Calculations on CuBr2 (P2_1/c, monoclinic) with DFT (PBE) yield a density of states within about 0.2 eV of the Fermi level of 0.641 states/eV per atom.
With HSE06 hybrid DFT, we obtain for Zr2SnCaO6 (P4/mmm, tetragonal) a computed smallest direct gap of 3.762 eV.
Calculations on GaIn2As2Sb (P3m1, trigonal) with SevenNet-l3i5 (machine-learned potential) yield a formation energy of -0.18 eV/atom.
Calculations on TaSi2 (Fm-3m) with DFT (PBEsol) yield a volume of 18.0 Å³/atom. When TaSi2 (P6422) is measured, the volume is 14.47 Å³/atom (diffraction).